Calculated properties

## ordered Mg₀.₅Hg₀.₅GeP₂ in I4̄, No. 82
PBEsol results
volume: 22.0 Å³ per atom

## BaYSe₂Cl in P4/mmm, No. 123
r²SCAN results
volume: 31.5 Å³ per atom

## ordered Ga₀.₂₅Al₀.₇₅Sb in P4̄3m, No. 215
PBEsol results
volume: 29.2 Å³ per atom

## PbSnBeSe₃ in I4mm, No. 107
HSEsol results
volume: 24.4 Å³ per atom

## NaLaTi₂O₆ in P4/mmm, No. 123, at 5 gigapascals
r²SCAN results
volume: 11.4 Å³ per atom

## RhPdAs in P4/nmm, No. 129
PET-OMat-S (machine-learned potential) results
volume: 15.9 Å³ per atom

## Ca₅Au₄Mg in P4/mmm, No. 123, -2.4% [001] uniaxial strain
PBEsol results
volume: 24.0 Å³ per atom

## Cu3Au-type TiIr₃, at 2 gigapascals
PBEsol results
volume: 14.0 Å³ per atom
lab value: TiIr3 (Pm-3m) at ambient pressure: volume = 14.36 Å³/atom (diffraction)